Simulation summary

Task: estimate the r2SCAN meta-GGA result for AlRb₃O₃ [#12].
Answer: ΔEf -2.11 eV/atom

Task: estimate the HSE06 hybrid DFT result for MgB₂F₈ [#12].
Answer: computed minimum direct band gap 11.02 eV

Q: What does G0W0 with spin-orbit coupling give for luzonite-type Ga₃InN₄?
A: The computed electronic band gap is 2.29 eV.
As measured, Ga3InN4 (alloy, P63mc) has a band gap of 2.55 eV (film, 105 nm, 295 K, optical transmission).

Task: estimate the r2SCAN meta-GGA result for BiLa₂LiO₆ [#14].
Answer: average volume per atom 13.7 Å³ per atom

Task: estimate the HSE06 hybrid DFT result for CdGe2O5 [Pbam].
Answer: computed minimum direct band gap 3.76 eV and bandgap calculated with spin–orbit coupling (SOC) 3.74 eV

Q: What does r2SCAN meta-GGA give for Zr₉N₁₀ [#160]?
A: The ΔEf is -1.82 eV/atom.

Task: estimate the r2SCAN+U result for ZnNi9O4(OH)8F4 [P2/m] (remark: the magnetic order is undecided).
Answer: total magnetic moment per atom 0.18 Bohr magnetons per atom

Q: What does r2SCAN meta-GGA give for ZrOSe [#129]?
A: The ΔEf is -2.60 eV/atom.

Task: estimate the r2SCAN+rVV10 result for Si₆Se [#51].
Answer: ΔEf -0.07 eV/atom

Q: What does r2SCAN meta-GGA give for the (11-22) surface of GaAu₃CuY₃CaSi₃ [#194]?
A: The γ_surf is 1.21 J m-2.

Task: estimate the r2SCAN meta-GGA result for Ca₅Ge₂Po₂ [#142].
Answer: ΔEf -1.16 eV/atom

Q: What does r2SCAN meta-GGA give for Ti₃₆Si₂₄N [#83] (spin polarisation off)?
A: The average volume per atom is 14.9 Å³ per atom.

Task: estimate the r2SCAN meta-GGA result for the (101) surface of CaSrNaSiO₄F [#14].
Answer: γ_surf 0.84 J m-2

Task: estimate the r2SCAN meta-GGA result for YbAl26B54 [P6/mmm].
Answer: ΔEf -0.06 eV/atom

Q: What does r2SCAN meta-GGA give for L12 Ir₃Zr [#221]?
A: The ΔEf is -0.80 eV/atom.

Q: What does DFT (PBEsol) give for the (11-26) surface of ThLaB₄C₂ [#166]?
A: The γ_surf is 1.65 J m-2.

Task: estimate the r2SCAN meta-GGA result for NbSbO₄ [#9].
Answer: ΔEf -2.30 eV/atom

Task: estimate the r2SCAN+U+rVV10 result for Cu2SO4 [I41/amd].
Answer: ρ 5.12 g cm⁻³ and energy above the lowest-energy combination of other phases 110 meV atom⁻¹
In the lab, Cu2SO4 (Fddd) shows a density of 3.605 g/cm³.

Task: estimate the DFT (PBEsol) result for SnIn₄Hf₂ [#127].
Answer: total magnetic moment per atom 0.00 Bohr magnetons per atom

Q: What does HSE06 hybrid DFT give for Pd₃NaAsP₅ [#15]?
A: The computed minimum direct band gap is 1.19 eV.

Task: estimate the HSE06 hybrid DFT result for Al₆La₄SrO₁₆ [#6].
Answer: computed minimum direct band gap 5.30 eV

Task: estimate the optB86b-vdW result for PbS [#63].
Answer: average volume per atom 25.9 Å³ per atom
Experiment gives PbS (Fm-3m) a volume of 26.15 Å³/atom (diffraction).

Q: What does r2SCAN meta-GGA give for Al₄CuNi₃ [#229]?
A: The average volume per atom is 12.0 Å³ per atom.

Task: estimate the r2SCAN meta-GGA result for Ni9Be3Si4 [P4/mmm].
Answer: ΔEf -0.49 eV/atom